DFT results

- ScCoH2 [Pmmm, #47]: DFT-r2SCAN magnetic moment per atom 0.2 μ_B/atom
- WMo [Cmmm, #65], +0.8% uniaxial deformation along [001]: EAM (force field) volume per atom 16 A^3/atom
- Hg2PbP2 [P-4m2, #115]: LAK density of states N(E) averaged over approximately EF ± 0.2 eV 0.386 states/eV per atom
- body-centered cubic niobium metal, +1% (001) biaxial strain: DFT-r2SCAN volume per atom 18 A^3/atom; vs measured: unstrained Nb (Im-3m): volume 18.07 Å³/atom (diffraction)